Computed values

* Al3Cu (R-3m, no. 166), +0.5% (11-20) biaxial strain: PBE (remark: doubtful) avg. Fermi velocity vF 10.23 10⁵ m/s, mean in-plane stress (negative in compression) 0.539 GPa
* GeN4Si2 (P2_1/m, no. 11), +1% (001) biaxial strain: PBE volume 11.4 Å³/atom
* Al3In3P2Sb4 (P3m1, no. 156): r²SCAN formation enthalpy -0.30 eV/atom
* MoSe8W3 (Pmm2, no. 25): rev-vdW-DF2 formation enthalpy -0.58 eV/atom
* CuZr (Pm-3m, no. 221), (001) in-plane biaxial strain of +1.5%, no out-of-plane cell relaxation: r²SCAN average nearest-neighbor distance ⟨dNN⟩ 2.847 angstrom, minimum first-shell coordination distance d_min of Zr 2.847 angstrom, maximum first-shell bond length around zirconium 2.847 angstrom
* hcp Al (P63/mmc): PBEsol volume 16.3 Å³/atom [lab value: Al (Fm-3m): volume = 16.60 Å³/atom (diffraction)]
* HfO8Ti2Zr (Cm, no. 8), applied [010]–[100] shear of +3.38%: PBE (remark: doubtful) electron effective mass 1.99 m0
* CoGe2Re (P2_1, no. 4): PBEsol volume 13.5 Å³/atom
* zinc-blende indium bismuthide: LDA (remark: doubtful) density of states within about 0.2 eV of the Fermi energy 0.106 states/eV per atom
* collapsed tetragonal As2Fe2La: MACE-MPA-0 (machine-learned potential) formation enthalpy -0.67 eV/atom
* 8H-silicon carbide (P6_3mc, no. 186), (0001) in-plane biaxial strain of +3%, no out-of-plane cell relaxation: PBEsol static εr 10.9 [lab value: unstrained SiC (4H, P63mc): static permittivity = 9.66 (300 K)]
* HfO8Zr3 (I-42m, no. 121): PBEsol (remark: doubtful) directional harmonic mean hole mass ⟨1/mh*⟩⁻¹ 1.616 m0